{"compound": "tetragonal AsCu3Te4", "space_group": "I-42m, no. 121", "system": "under +4.5% shear between [110] and [001]", "method": "PBEsol", "density of states within about 0.2 eV of the Fermi energy [states/eV per atom]": 0.392, "strain-induced change in total energy [meV/atom]": 4.617, "shear component of the stress tensor [GPa]": 1.213}
{"compound": "MgPo", "space_group": "F-43m", "method": "HSE06", "volume [Å³/atom]": 36.8}
{"compound": "orthorhombic CaO8SrY4", "space_group": "Amm2, no. 38", "system": "under biaxial strain of -2.4% in the (001) plane", "method": "r2SCAN", "volume [Å³/atom]": 14.0}
{"compound": "triclinic C6F8O4", "space_group": "P-1, no. 2", "system": "at 3 GPa", "method": "r2SCAN+D3(BJ)", "lowest zone-center optical phonon frequency (negative if imaginary) [cm-1]": 71.29}
{"compound": "monoclinic CrRu2", "space_group": "C2/m, no. 12", "method": "revTPSS", "density of states within about 0.2 eV of the Fermi energy [states/eV per atom]": 1.023}
{"compound": "trigonal GeMgO6Te", "space_group": "P312, no. 149", "method": "SevenNet-l3i5 (machine-learned potential)", "remark": "without LO-TO splitting", "ω_max(Γ) [cm-1]": 670}
{"compound": "trigonal O3Pu2", "space_group": "P-3m1, no. 164", "system": "+1.2% strain applied along the [11-20] axis", "method": "PBEsol", "volume [Å³/atom]": 14.0, "measured": "unstrained O3Pu2 (P-3m1): volume = 15.10 Å³/atom (diffraction)"}
{"compound": "trigonal Pt2S10Ti2V", "space_group": "P-3m1, no. 164", "method": "PBEsol+DMFT", "calculated band-gap energy [eV]": 0.00}
{"compound": "triclinic Ag2Br2HgI2", "space_group": "P1, no. 1", "method": "PBEsol", "remark": "doubtful", "ε_s": 9.2}
{"compound": "tetragonal BaCa2NP", "space_group": "P4/mmm, no. 123", "method": "r2SCAN", "crystal density [g/cm3]": 3.535, "avg. NN distance r_NN [Å]": 2.655, "lattice parameter a [Å]": 4.806}
{"compound": "tetragonal Mn7Pd9", "space_group": "I4/mmm, no. 139", "system": "at 9 GPa", "method": "r2SCAN", "remark": "not the ground state", "relative volume variation [%]": -5.239}
{"compound": "Au3Mg4", "space_group": "I4/mmm", "method": "PBEsol", "density of states within about 0.2 eV of the Fermi energy [states/eV per atom]": 0.281}